crystal; symmetry; system; functional; remark; result; observed
Fe3 Ni2 Pd1; #12; -1% (001) biaxial strain; EAM (force field); -; volume 11.9 Å^3/atom; -
Ti2InC MAX phase; -; +0.75% (11-20) biaxial strain; PET-OMAD-S (machine-learned potential); -; "total energy per atom referenced to zero strain 1.420 meV per atom; average in-plane normal stress (+ tensile, − compressive) 2.026 GPa"; -
N3 Nb2 Ta1; #38; uniaxially strained by +0.75% along [100]; PBEsol; -; "average DOS within approximately ±0.2 eV of the Fermi level 0.082 states/eV per atom; total energy per atom referenced to zero strain 1.334 meV per atom; uniaxial stress σ (positive in tension) 5.685 GPa"; -
N4 Si2 Ti1; #9; at the lattice parameters of GeSi2N4; PBE; -; calculated direct gap Eg,dir 2.056 eV; -
Ge1 O8 Si1 Zr2; #82; -1% (100) biaxial strain; PBE; -; "hole effective mass (harmonic mean over directions) 1.465 m_e; total energy per atom referenced to zero strain 2.447 meV per atom; average in-plane normal stress (+ tensile, − compressive) -3.509 GPa"; -
Ge1 Mg2 N4 Si1; #7; -; PET-OMat-S (machine-learned potential); -; volume 11.5 Å^3/atom; -
trigonal barium silicide; -; -3% (0001) biaxial strain; r²SCAN; -; lowest zone-center optical phonon frequency (negative if imaginary) 139.4 1/cm; -
ordered Si3.5Ge1.5C2; #160; external pressure of 0.5 GPa; LDA; -; average DOS within approximately ±0.4 eV of the Fermi level 0.239 states/eV per atom; -
Co6 Li1 N4; #187; -; PBE; -; "average DOS within approximately ±0.4 eV of the Fermi level 0.848 states/eV per atom; spin polarization P close to the Fermi level 0.42 %; largest on-site spin moment 0.805 μ_B"; -
ZrTe5; -; sheet, +2.4% biaxial strain in its plane; r²SCAN; -; "total energy per atom referenced to zero strain 10.82 meV per atom; mean normal membrane stress (tension positive) 1.488 N/m"; -
MgCd2S2Se; P3m1; on the lattice of MgZn2S2Se; PBEsol; -; "mean nearest-neighbor separation 2.379 Å; average distance from the Cd site to its 4 nearest neighbors 2.436 Å"; -
Au1 Cu1 Sb1 Sn1; #156; -; PBE; -; heat of formation -0.08 eV/atom; -
Ge1 Sn5; #8; +3.6% (010) biaxial strain; PBE; doubtful; average DOS within approximately ±0.4 eV of the Fermi level 0.155 states/eV per atom; -
γ-lithium metaborate; -; uniaxial strain ∥ [001]: -1.5%, transverse dimensions constant; GW (G0W0 from PBE); -; calculated VBM–CBM gap 9.99 eV; unstrained LiBO2 (P21/c): optical gap 7.56 eV (vacuum-UV transmission cutoff)
Co2 Fe1 Ni1; #123; uniaxially strained by +2% along [100]; RPBE; -; net magnetic moment μ 1.58 μB per atom; -
L12 MnPd3; Pm-3m; -; r²SCAN; -; "average DOS within approximately ±0.2 eV of the Fermi level 0.763 states/eV per atom; mean Fermi velocity ⟨vF⟩ 4.244 10⁵ m/s; spin polarization P close to the Fermi level -29.91 %; largest on-site spin moment 4.098 μ_B"; MnPd3 (I4/mmm): ordered moment 4 μB (for Mn, give or take 0.2, by neutron diffraction, on a polycrystal)